BEEF-vdW predicts that BaLa2Ru (R3m) has a heat of formation of -0.2 eV/atom.
PBEsol gives Sr2CrNbO6 (C2/m) (remark: not the ground state) a largest atomic spin magnetic moment of 2.342 μB.
SevenNet-0 (machine-learned potential) gives NiCo2Si3P6 (C2, monoclinic) ((010) biaxial strain, ε = +1.2%) (remark: doubtful: it relaxed to a cell whose proportions differ from the given one's by over 8%; without LO-TO splitting) a maximum zone-center phonon frequency (no LO-TO splitting) of 453 cm⁻¹.
LDA gives Cd2Mg2Se2TeS (P1, triclinic) an electron effective mass m* of 0.13 m0.
r2SCAN gives InZn2 (Cmcm, orthorhombic) a mean density of states in a window of roughly ±0.2 eV centred on E_F of 0.309 states/eV per atom, an orientationally averaged unscreened plasma frequency of 10.55 eV and a directionally averaged resistivity–mean free path product of 7.071 10⁻¹⁶ Ω m².
Experiment gives unstrained Li2O (antifluorite, Fm-3m) a highest zone-centre phonon of 520 cm⁻¹ (powder, Raman spectroscopy). BEEF-vdW predicts that antifluorite Li2O (uniaxially strained by +4.5% along [001]) (remark: without LO-TO splitting) has a maximum zone-center phonon frequency (no LO-TO splitting) of 528 cm⁻¹.
r2SCAN predicts that Cd3PBrI2 (Pm, monoclinic) has a lowest optical phonon frequency at Γ (imaginary shown as negative) of 23.70 cm⁻¹, an average high-frequency dielectric constant of 4.829 and a directionally averaged long-wavelength refractive index of 2.197.
HSE06 predicts that Cd3Hg2S5 (R3m, rhombohedral) has a theoretical bandgap of 1.2 eV.
r2SCAN predicts that SnZrI5Cl (P1) has an average high-frequency dielectric constant of 6.140 and a directionally averaged long-wavelength refractive index of 2.478.
PBEsol+SOC gives rock salt GaP a mean density of states in a window of roughly ±0.2 eV centred on E_F of 0.526 states/eV per atom and a Fermi velocity averaged over the Fermi surface of 8.221 10⁵ m/s.
revM06 gives Al3GaAsSb3 (P3m1, trigonal) a theoretical bandgap of 1.6 eV.
OFR2 predicts that AuNbTi2 (Fm-3m, cubic) has a heat of formation of -0.2 eV/atom.
rMS-RPBEl gives Ga2CuLiS4 (I-4, tetragonal) (remark: doubtful: it includes the strain energy of another functional's geometry) a heat of formation of -0.7 eV/atom.
r2SCAN gives SrRaSeTe (R3m, rhombohedral) an average high-frequency dielectric constant of 5.019, a directionally averaged long-wavelength refractive index of 2.240 and a birefringence n_∥ − n_⊥ relative to the optic axis of 0.010.
HSE06 gives orthorhombic PbBaO3 a heat of formation of -1.7 eV/atom.
r2SCAN gives ZrRuFeGe (F-43m) a hole effective mass (harmonic mean over directions) of 0.209 m0.